DFT results

ordered CdSe0.2Te0.8 (I4/mmm), under 1 GPa pressure by LDA -> cell volume per atom 25.3 Å^3/atom
CuSe (Cmcm), +0.8% biaxial strain in the (001) plane by vdW-DF-C09 -> cell volume per atom 19.7 Å^3/atom [expt.: unstrained CuSe (P63/mmc): volume = 19.31 Å³/atom (diffraction)]
beta-silicon nitride, uniaxial strain ∥ [11-20]: +4.5% by GFN1-xTB (tight binding) -> cell volume per atom 11.5 Å^3/atom [expt.: unstrained Si3N4 (P63/m): volume = 10.39 Å³/atom (200 K, diffraction)]
orthorhombic beryllium silicon nitride (Pna2_1) by r²SCAN -> cell volume per atom 8.3 Å^3/atom [expt.: volume = 8.36 Å³/atom (diffraction)]